ordered ZnSe₀.₅S₀.₅ (P-4m2, No. 115), 2 + 2 superlattice | HSE06 | theoretical band-gap energy: 2.68 eV
InTlHf₂Sc₄ (P4/mmm, No. 123), 1 + 1 superlattice | HISS | theoretical band-gap energy: 0.00 eV
pretulite (ScPO₄) | M11 | theoretical band-gap energy: 12.56 eV; vs lab value: optical gap 7.0 eV (single crystal, excitonic)
TaNbFe2Ni4 (P4/mmm), 1 + 1 superlattice | OFR2 | theoretical band-gap energy: 0.00 eV
CaYSeS (P4/mmm), 3 + 3 superlattice | r²SCAN+SOC | theoretical band-gap energy: 0.00 eV
Zr2TeSe (Pmc21) | HSE06 | theoretical band-gap energy: 0.00 eV
ZnMg₃Se₂S₂ (Cmm2, No. 35), 1 + 1 superlattice | r2SCAN | theoretical band-gap energy: 3.01 eV
ScYC₃N₆ (P2₁/m, No. 11), 2 + 2 superlattice | optB88-vdW | theoretical band-gap energy: 2.05 eV
In₂Ni (I4/mcm, No. 140) | HSE06 | theoretical band-gap energy: 0.00 eV
MgPbSeTe (P6₃mc, No. 186) | HSE06 | theoretical band-gap energy: 1.73 eV
Cu₂C₂N₂SeS (Pc, No. 7), 2 + 2 superlattice | HSE06 | theoretical band-gap energy: 3.29 eV
V2Cu2AlIn (P4mm), 1 + 1 superlattice | OFR2 | theoretical band-gap energy: 0.00 eV
GeSb2Se4, sheet, two layers, parallel, Se over a deeper Se | r²SCAN+rVV10 | theoretical band-gap energy: 0.00 eV
GaAlTe₃ (Pmm2, No. 25), 2 + 2 superlattice | HSE06 | theoretical band-gap energy: 1.91 eV
In₂Ca₂S₅, ultrathin sheet, two layers, parallel, S over a deeper S | evGW0@PBEsol | theoretical band-gap energy: 2.27 eV
SnCo₂Ca₂Si (P4mm, No. 99), 1 + 1 superlattice | HSEsol | theoretical band-gap energy: 0.00 eV